cubic perovskite KPbBr3 (space group Pm-3m) by revPBE+D3(BJ) -> ΔE<sub>f</sub> -1.42 eV per atom
ordered In<sub>0.5</sub>Al<sub>0.5</sub>N (space group P3m1) by DFT (LDA) -> ΔE<sub>f</sub> -0.83 eV per atom
InBAs<sub>2</sub> (space group P3m1) by DFT-PBEsol -> density 5.662 g/cc, average nearest-neighbor distance 2.227 Å, lattice parameter a 3.765 Å, cell length c 6.582 Å, average first-shell bond length around the As site 2.210 Å
Mn<sub>3</sub>Ba<sub>2</sub>As<sub>2</sub>O<sub>2</sub> (space group I4/mmm) by HSEsol (remark: not the ground state) -> theoretical bandgap energy 0.00 eV
Mo-Al compound MoAl<sub>5</sub> (space group P6<sub>3</sub>22) by DFT-PBEsol (remark: doubtful: it includes the strain energy of another functional's geometry) -> ΔE<sub>f</sub> -0.24 eV per atom
AgIn (space group P4/mmm), +2.4% biaxial strain in the (001) plane by r2SCAN+D4 -> theoretical bandgap energy 0.00 eV
β-MoGe2 (space group I4/mmm) by DFT (LDA) -> theoretical bandgap energy 0.00 eV [experiment: MoGe2 (phase not stated): band gap = 0 eV (metallic, no gap)]
ordered Hf<sub>0.5</sub>Ti<sub>0.5</sub>Si (space group Pmn2<sub>1</sub>), +1% uniaxial strain along [100] by DFT-PBEsol -> near-Fermi-level density of states (DOS, window half-width ≈ 0.2 eV) 0.266 states/eV per atom, strain energy per atom 0.939 meV per atom, uniaxial stress σ (positive in tension) 2.063 GPa
K<sub>5</sub>AgTe<sub>3</sub> (potassium silver telluride) (space group P-62m) by PW91 -> electron band mass 0.25 mₑ
NbMo (space group Pm-3m) by DFT (LDA) -> near-Fermi-level density of states (DOS, window half-width ≈ 0.4 eV) 0.656 states/eV per atom, energy relative to the Cmmm ordering -38.94 meV per atom
VN (vanadium nitride) (space group P6<sub>3</sub>/mmc) by RPBE -> near-Fermi-level density of states (DOS, window half-width ≈ 0.2 eV) 0.369 states/eV per atom, mean Fermi speed 2.811 10⁵ m/s
InBiSTe<sub>2</sub>, nanosheet by DFT-PBE -> average in-plane Young's modulus of the sheet 38.01 N/m
Ta<sub>2</sub>ZrSi<sub>6</sub> (tantalum zirconium silicide) (space group C222) by TPSS (remark: doubtful: it includes the strain energy of another functional's geometry) -> ΔE<sub>f</sub> -0.56 eV per atom
ScN (scandium nitride) (space group Fm-3m), on the lattice of InN by DFT (r2SCAN) -> compression modulus 137 GPa [experiment: ScN (Fm-3m): bulk modulus = 221 GPa (powder, synchrotron XRD in a diamond anvil cell to 53.9 GPa)]
WSSe, nanosheet, -2% biaxial strain in its plane by HSE03 (remark: doubtful) -> ionisation energy 5.32 eV
NbMoS<sub>4</sub> (niobium molybdenum sulfide) (space group P-6m2), -1% uniaxial strain along [1-100] by PBE+D3(BJ) -> near-Fermi-level density of states (DOS, window half-width ≈ 0.2 eV) 0.425 states/eV per atom
2H-MoTe<sub>2</sub> (space group P6<sub>3</sub>/mmc), +2% biaxial strain in the (0001) plane, other dimensions held by rev-vdW-DF2 -> strain energy per atom 9.200 meV per atom, avg. in-plane stress (+ = tension) 2.893 GPa
Os<sub>6</sub>Al<sub>2</sub>C (osmium aluminum carbide) (space group P4/mmm) by DFT (r2SCAN) -> near-Fermi-level density of states (DOS, window half-width ≈ 0.2 eV) 0.895 states/eV per atom
Pb3ZrTi2O9 (space group Pmm2) by DFT (r2SCAN) -> cell volume per atom 13.6 Å³/atom
B<sub>3</sub>BiAsSb (space group P3m1) by PET-OMat-S (machine-learned potential) -> min. optical phonon freq. at Γ (imag. as negative) 68.80 cm^-1
CSi<sub>5</sub>N<sub>8</sub> (space group I-4), -1% uniaxial strain along [001] by HSE06@PBE -> theoretical lowest direct band-gap energy E<sub>dir</sub> 4.052 eV
14H-SiC (space group P3m1), +1.5% biaxial strain in the (10-10) plane by DFT-PBE -> theoretical bandgap energy 1.62 eV [experiment: unstrained SiC (4H, P63mc): band gap = 3.26 eV (below 5 K)]
RuScLa2O6 (space group P4/mmm), at a pressure of 1.5 GPa by DFT-PBEsol -> lattice parameter a 3.956 Å, cell length c 7.943 Å, density 6.943 g/cc, average nearest-neighbor distance 2.134 Å, shortest center-to-vertex distance in the Ru coordination polyhedron 1.960 Å, maximum first-shell Ru–neighbour separation r<sub>max</sub> 1.978 Å
Li<sub>2</sub>AuGe (lithium gold germanide) (space group F-43m), at 4.5 GPa by DFT-PBEsol -> near-Fermi-level density of states (DOS, window half-width ≈ 0.2 eV) 0.241 states/eV per atom, mean Fermi speed 10.16 10⁵ m/s